Calculated properties

Compound & Symmetry & Case & Functional & Remark & Calculated band-gap energy [eV] & expt. \\
\hline
Pb2SSe & P4/mmm, No. 123 & superlattice with a 1 + 1 repeat & PBEsol & doubtful: the gap is so narrow that the bands may be crossed or inverted & 0.07 & PbS0.5Se0.5 (alloy, Fm-3m): band gap 0.33 eV (300 K) \\
SiGeSe2S2 & P1 & 1 + 1 superlattice & r2SCAN+D3(BJ) & - & 2.11 & - \\